Compound & Space group & experimental value & Method & Result \\
\hline
Sr2InN & Cmcm & - & PBEsol & volume per atom 25.2 Å³/atom \\
F15PrZr3 & No. 160 & - & r2SCAN, of the electrons alone, at long wavelengths & refr. index 1.560; birefringence 0.001 \\
RuV2 & No. 164 & - & r2SCAN & site magnetic moment (max.) 0.58 Bohr magnetons; spontaneous magnetization 0.00 T; abs(P(EF)) 0.0 %; ferromagnetic stabilization energy relative to the lowest competing magnetic order -3 meV per magnetic atom \\
As2Cd & No. 98 & size of the birefringence 0.3 (at 10000 nm, optically positive, infrared dispersion of the refractive indices) & r2SCAN, of the electrons alone, at long wavelengths & birefringence 0.323; refr. index 3.530 \\
BiPbPt & No. 69 & - & r2SCAN+rVV10 & density 14.17 g/cm^3; decomposition energy ΔEd (compound minus competing phases) 109 meV per atom; cohesive energy 4.06 eV per atom; DOS(EF) 0.41 per eV per atom \\
Ni2SbTe2 & No. 194 & - & r2SCAN & density 7.56 g/cm^3; decomposition energy ΔEd (compound minus competing phases) -36 meV per atom; cohesive energy 3.55 eV per atom; DOS(EF) 0.44 per eV per atom \\
Ga2La2Y & No. 127 & - & a learned potential, which relaxed it where DFT didn't & MLIP-relaxed volume 28.28 Å³/atom; energy of formation from structural optimisation using only a machine-learning force field -0.559 eV per atom; energy above the convex hull after relaxation with a machine-learned potential alone 13 meV per atom \\
Cl2Se2Zr & No. 12 & - & r2SCAN+rVV10 & average in-plane electron effective mass 0.51 m_e \\